{"compound": "BaScGeF", "space_group": "P4/nmm, no. 129", "method": "HSE06", "remark": "doubtful: it includes the strain energy of another functional's geometry", "formation energy [eV per atom]": -1.99}
{"compound": "Ca2Ir2In", "space_group": "Immm, no. 71", "method": "RPA@r²SCAN", "formation energy [eV per atom]": -0.44}
{"compound": "CoIr5Si3", "space_group": "I-4m2, no. 119", "method": "PBEsol", "elastic constant C33 [GPa]": 430.8, "elastic constant C44 [GPa]": 42.64, "Poisson's ratio (Hill average)": 0.377, "longitudinal speed of sound in a polycrystal [km/s]": 4.938, "transverse speed of sound in a polycrystal [km/s]": 2.194, "elastic Debye temperature [K]": 304.3}
{"compound": "Co2ClI5", "space_group": "Amm2", "method": "rev-vdW-DF2", "volume [Å³ per atom]": 30.1}
{"compound": "MgSc2Ir", "space_group": "P4/mmm, no. 123", "system": "(110)-plane biaxial strain: +1%", "method": "PET-OMAD-S (machine-learned potential)", "volume [Å³ per atom]": 19.9}
{"compound": "Cu2Cr3SbSe8", "space_group": "R-3m", "system": "spins parallel", "method": "PBEsol", "magnetic moment [μB per atom]": 0.56}
{"compound": "AlB6As7", "space_group": "R3", "method": "PET-OMat-S (machine-learned potential)", "elastic constant C44 [GPa]": 84.73, "Poisson's ratio (Hill average)": 0.179, "Vickers hardness (empirical estimate) [GPa]": 14.11, "longitudinal speed of sound in a polycrystal [km/s]": 7.049, "transverse speed of sound in a polycrystal [km/s]": 4.410, "elastic Debye temperature [K]": 583.7}
{"compound": "SrLaZn2Si2", "space_group": "P-3m1", "system": "+1.5% biaxial strain in the (0001) plane", "method": "sX-LDA", "density of states within about 0.2 eV of the Fermi level [states/eV per atom]": 0.395}
{"compound": "MgGeTe2", "space_group": "P4/mmm, no. 123", "method": "RPA@r²SCAN", "formation energy [eV per atom]": -0.50}
{"compound": "MgV2ZrO6", "space_group": "R3, no. 146", "system": "spin-unpolarized", "method": "WC", "volume [Å³ per atom]": 10.3}
{"compound": "In3Ga3PSb5", "space_group": "Pm, no. 6", "method": "PET-MAD-S 1.6 (machine-learned potential)", "formation energy [eV per atom]": -0.24}
{"compound": "BaNiSnGe2", "space_group": "I4mm, no. 107", "method": "rMS-RPBEl", "density of states within about 0.2 eV of the Fermi level [states/eV per atom]": 0.375}
{"compound": "ScInO3", "space_group": "Pmn2_1, no. 31", "system": "in the unit cell of YScO3", "method": "HSE06", "mean distance to the nearest neighbour [Å]": 2.155, "mean distance from the In site to its first shell of neighbours [Å]": 2.338}
{"compound": "BaVAs2O8", "space_group": "C2/m", "system": "+1% biaxial strain in the (001) plane", "method": "HSE06", "magnetic moment [μB per atom]": 0.08}
{"compound": "Ca2SOCl2", "space_group": "C2", "method": "r²SCAN+D3(BJ)", "remark": "doubtful", "hole mass (harmonic mean over directions) [m_e]": 1.673}
{"compound": "O3-NaCoO2", "space_group": "R-3m", "system": "+1% uniaxial strain along [1-100], other dimensions held", "method": "GLLB-SC", "remark": "doubtful", "hole mass (harmonic mean over directions) [m_e]": 3.880}
{"compound": "Ta3Sb2", "space_group": "R-3m, no. 166", "system": "in the unit cell of V3Sb2", "method": "r2SCAN", "density of states within about 0.2 eV of the Fermi level [states/eV per atom]": 0.572}
{"compound": "Ti2Co3Al", "space_group": "P4/mmm, no. 123", "method": "PBEsol", "density of states within about 0.2 eV of the Fermi level [states/eV per atom]": 0.777, "spin polarisation near the Fermi level [%]": 26.87, "shear modulus (Hill average) [GPa]": 77.31, "Young's modulus (Hill average) [GPa]": 202.9, "elastic constant C11 [GPa]": 252.8, "elastic constant C12 [GPa]": 143.8}
{"compound": "PuGe3", "space_group": "P4/mmm, no. 123", "method": "PBEsol", "density of states within about 0.4 eV of the Fermi level [states/eV per atom]": 1.185, "largest spin moment on one atom [μB]": 4.569}
{"compound": "Rb3O4F", "space_group": "I4/mmm", "method": "SevenNet-0 (machine-learned potential)", "formation energy [eV per atom]": -1.32}
{"compound": "Co2Pt7", "space_group": "Fmmm, no. 69", "method": "r2SCAN", "bulk modulus [GPa]": 243}
{"compound": "BaAg2SnSi", "space_group": "I4mm, no. 107", "method": "PBEsol", "density of states within about 0.2 eV of the Fermi level [states/eV per atom]": 0.368}
{"compound": "Ti3Si5C8", "space_group": "P3m1, no. 156", "method": "PBEsol", "electron effective mass [electron masses]": 1.36}
{"compound": "Ca4CdSn2", "space_group": "R-3m", "method": "PBEsol", "volume [Å³ per atom]": 30.1}
{"compound": "β-quartz germanium dioxide", "space_group": "P6_222, no. 180", "method": "PET-OMat-S (machine-learned potential)", "volume [Å³ per atom]": 16.8, "observed": "GeO2 (P42/mnm): volume = 9.22 Å³/atom (diffraction)"}
{"compound": "InAlSb2", "space_group": "Cm, no. 8", "system": "in the unit cell of GaAlSb2", "method": "r2SCAN", "density of states within about 0.2 eV of the Fermi level [states/eV per atom]": 0.356, "mean Fermi velocity [10⁵ m/s]": 9.961}
{"compound": "TiNb2In", "space_group": "P4_2/mmc, no. 131", "method": "LDA", "calculated band gap [eV]": 0.00}
{"compound": "Ca3NiTiO6", "space_group": "R-3c, no. 167", "method": "PBEsol", "magnetic moment [μB per atom]": 0.18}
{"compound": "Nb6GeSb", "space_group": "Pm-3, no. 200", "method": "LDA", "formation energy [eV per atom]": -0.31}
{"compound": "ZrSc5AlAs2", "space_group": "Amm2, no. 38", "method": "rev-vdW-DF2", "density of states within about 0.2 eV of the Fermi level [states/eV per atom]": 1.294}
{"compound": "GaBP2", "space_group": "P3m1, no. 156", "system": "(11-20)-plane biaxial strain: +0.8%", "method": "r2SCAN", "lattice constant a [Å]": 3.527, "lattice constant c [Å]": 11.93, "density [g/cm³]": 3.701, "mean distance to the nearest neighbour [Å]": 2.109, "shortest distance from Ga to its first shell of neighbours [Å]": 2.253, "longest distance from Ga to its first shell of neighbours [Å]": 2.366}
{"compound": "Co2Ni2GeSi", "space_group": "P4mm, no. 99", "method": "PBEsol", "lowest optical phonon at the zone centre (negative if imaginary) [cm⁻¹]": 111.2}